Computed values

Task: estimate the DFT-PBEsol result for the Nb-Cd-Ag compound NbCd2Ag (P4/mmm, #123).
Answer: formation energy 0.04 eV/atom

Q: What does DFT-PBEsol give for MgBeGe2As4 (I-4, #82) (constrained to the MgBeGe2P4 lattice)?
A: The calculated band gap is 0.71 eV.

Q: What does DFT-PBEsol give for Al4SnSiS2 (I-4, #82)?
A: The Debye temperature from elastic constants is 369.0 K.

Experimentally, SnO (tetragonal, P4/nmm) has a formation enthalpy of -286.8 kJ/mol (298.15 K).
Task: estimate the BEEF-vdW result for stannous oxide (Pca21, #29).
Answer: formation energy -1.36 eV/atom

Task: estimate the DFT-r2SCAN result for In2AlAs2Sb (Cm, #8).
Answer: lattice constant a 14.32 Å, b lattice parameter 4.310 Å, unit-cell parameter c 6.107 Å, ρ_calc 5.133 g/cc, nearest-neighbor distance averaged over all atoms 2.565 Å and mean nearest-neighbour (NN) distance of aluminum for a coordination number of 4 2.539 Å

Experimentally, unstrained Si (Ia-3) has a volume of 18.26 Å³/atom (diffraction).
Task: estimate the Stillinger-Weber (force field) result for elemental silicon-III ((001) in-plane biaxial strain of -2.4%).
Answer: volume per atom 17.4 Å3/atom

In experiments on unstrained WOCl4 (tetragonal, I4), a = 8.463, c = 3.989 Å (X-ray powder diffraction) and the density is 3.95 g/cm³.
Q: What does r2SCAN+rVV10 give for tungsten(VI) oxytetrachloride (I4, #79) ((001) in-plane biaxial strain of +1%)?
A: The lattice constant a is 8.513 Å, the unit-cell parameter c is 3.893 Å, the ρ_calc is 4.022 g/cc, the nearest-neighbor distance averaged over all atoms is 2.106 Å, the minimum first-shell coordination distance d_min of Cl is 2.293 Å and the maximum first-shell bond length around chlorine is 2.293 Å.

Q: What does DFT-r2SCAN give for ordered Y2Se1.5S1.5 (Pmc21, #26)?
A: The hole eff. mass (directional harmonic avg.) is 0.930 m_0.